Calculated properties

We ran r²SCAN on As2Se3 (P21/c) (remark: doubtful: it includes the strain energy of another functional's geometry) and found that its ΔHf is -0.10 eV per atom. Measurements on it find a formation enthalpy of -85.9 kJ/mol, or -0.178 eV per atom (at 298 K, by fluorine combustion calorimetry). When NbWTe4 (P-6m2) is calculated with SCAN (remark: doubtful: it includes the strain energy of another functional's geometry), the ΔHf is -0.23 eV per atom.